Crystal & Space group & System & Method & Remark & Calculated band gap [eV] & expt. \\
\hline
barium monoxide (BaO) & P4/nmm, tetragonal & - & PBE & doubtful & 2.97 & BaO (Fm-3m): band gap 4.2 eV (single crystal) \\
Ni2Pd & P-3m1, trigonal & uniaxially strained by +1% along [0001] & PBEsol & - & 0.00 & - \\
RuFeSi4 & R-3m & - & PBE & - & 0.00 & - \\
Ti2N2O & Cmc2_1, orthorhombic & - & GLLB-SC & - & 3.84 & - \\
CuBiSrSe3 & Cmcm, orthorhombic & - & HSE06 & - & 1.94 & - \\
ordered PtS0.2Se1.2Te0.6 & P3m1, trigonal & ε_biax = +1% in the (0001) plane & r²SCAN+D3(BJ) & - & 0.00 & - \\
PtTiRb4Br12 & P-3m1, trigonal & - & PBEsol & - & 1.25 & - \\
ordered TlCl0.5Br0.5 & Fd-3m, cubic & - & PBEsol & - & 1.86 & - \\
TaYBr7F & P1, triclinic & - & r²SCANh & - & 2.47 & - \\
InSc4YN6 & C2/m, monoclinic & ε_biax = +2.4% in the (001) plane & LAK & - & 1.27 & - \\
ordered Ga0.75Al0.25As & Cm, monoclinic & ε_biax = -4.5% in the (010) plane & HSE06@PBE & - & 0.93 & Ga0.75Al0.25As (alloy, F-43m): band gap 1.81 eV (film, 300 K, direct, reflectivity) \\
BaBrI & F-43m, cubic & with the lattice vectors of BaClI & PBEsol & - & 3.93 & unstrained BaBrI (Pnma): band gap 5.58 eV (measured exciton peak) \\
HfMoSe10 & - & sheet & PBE & - & 0.00 & - \\
PbSiGe2 & Pmm2, orthorhombic & uniaxially strained by +0.8% along [100] & PBE & - & 0.00 & - \\
PbMgCd2 & P6_3/mmc, hexagonal & - & PBEsol & - & 0.00 & - \\
Mg4As2Se & P-6m2, hexagonal & - & PBEsol+SOC & - & 0.46 & - \\